As measured, IrTe2 (C2) has a volume of 23.77 Å³/atom (100 K, diffraction). IrTe₂ (iridium ditelluride) [C2/m] was studied in PBEsol, where its volume equals 23.6 Å³ per atom.

Ag2AlInCl8 [P-1] was studied in PET-OMat-S+D3(BJ) (machine-learned potential), where its volume equals 23.9 Å³ per atom.

vanadium palladium nickel silicide (VPd₃Ni₂Si₃) [Amm2] was studied in SevenNet-l3i5 (machine-learned potential), where its volume equals 13.3 Å³ per atom.

potassium lithium bismuth oxide (KLiBi₂O₆) [R32] was studied in PBEsol+D3, where its volume equals 13.9 Å³ per atom.

Within LAK, MgCdSe2 [P3m1] is found to have a volume of 28.5 Å³ per atom.

Within PBE+D3(BJ), NiPS₃ (nickel hexathiohypodiphosphate) [C2/m] (remark: not the ground state) is found to have a volume of 17.7 Å³ per atom.

Within PET-OMAD-S (machine-learned potential), indium gallium aluminum phosphide (InGa₂Al₃P₆) [P1] is found to have a volume of 21.1 Å³ per atom.

HfV₃ intermetallic [Cmmm] was studied in PET-OMAD-S (machine-learned potential), where its volume equals 14.9 Å³ per atom.

Within MACE-MPA-0 (machine-learned potential), Cd₂Mg₅Hg₃S₈TeSe [Pm] is found to have a volume of 26.4 Å³ per atom.

Within PBE, indium gallium phosphide (In₂GaP₃) [Cmc2₁] is found to have a volume of 24.4 Å³ per atom.

Within PBE, Mg₂Zn₂Sn₃GeO₁₂ [R3] is found to have a volume of 11.4 Å³ per atom.

Cd₃ZnTe₂Se₂ [Cmm2] was studied in PBEsol, where its volume equals 29.9 Å³ per atom.

SrCaSTe [R3m] was studied in SevenNet-0 (machine-learned potential), where its volume equals 30.4 Å³ per atom.

InB3N2P2 [P21/m] was studied in r²SCAN+D3(BJ), where its volume equals 13.8 Å³ per atom.

Within SevenNet-0 (machine-learned potential), MgZn₃Si₄O₁₂ [C2] is found to have a volume of 14.4 Å³ per atom.

Within PBE, B₂SbP [P-4m2] is found to have a volume of 14.8 Å³ per atom.

Within PBEsol, FeTi2S4 [C2/m] is found to have a volume of 14.7 Å³ per atom.

Within PBE, ZrTiGeSi₃ [C2] is found to have a volume of 15.9 Å³ per atom.

RhO2 [P42/mnm] was studied in PBEsol, where its volume equals 10.2 Å³ per atom.

Within PET-OMat-S (machine-learned potential), Ni₆Cu₂AgIn₃ intermetallic [P-6m2] is found to have a volume of 16.0 Å³ per atom.

Pb₃C₂Ge [P3m1] was studied in PET-OMAD-S (machine-learned potential), where its volume equals 22.2 Å³ per atom.

In experiments on La2O3 (Ia-3), the volume is 18.62 Å³/atom (diffraction). hexagonal lanthanum(III) oxide was studied in PBEsol, where its volume equals 15.9 Å³ per atom.

Within PBEsol, barium tantalum oxide (BaTaO₃) [Pm-3m] is found to have a volume of 13.5 Å³ per atom.

Within LDA, zinc-blende BeS [F-43m] is found to have a volume of 13.9 Å³ per atom.

Experiment gives AuSn4 (Aea2) a volume of 24.84 Å³/atom (diffraction). Within r2SCAN, eta-AuSn4 [Ccce] is found to have a volume of 25.5 Å³ per atom.

Hf₃ZrO₄S₂Te₂ [P1] was studied in MACE-MPA-0 (machine-learned potential), where its volume equals 16.8 Å³ per atom.

Al4GaP3As2 [Cm] was studied in MACE-MPA-0 (machine-learned potential), where its volume equals 21.8 Å³ per atom.

Within r2SCAN, BiClF₂ [P4/mmm] is found to have a volume of 27.6 Å³ per atom.

Within PBEsol+D3, aluminum gallium arsenide (AlGaAs₂) [Cm] is found to have a volume of 22.9 Å³ per atom.

PtSeTe [Cm] was studied in PBEsol, where its volume equals 22.2 Å³ per atom.

Hf₂TiCN₂ [Imm2] was studied in MACE-MPA-0 (machine-learned potential), where its volume equals 11.3 Å³ per atom.

Be4Zn6SeS3Te6 [Pm] was studied in PET-MAD-S 1.6 (machine-learned potential), where its volume equals 22.9 Å³ per atom.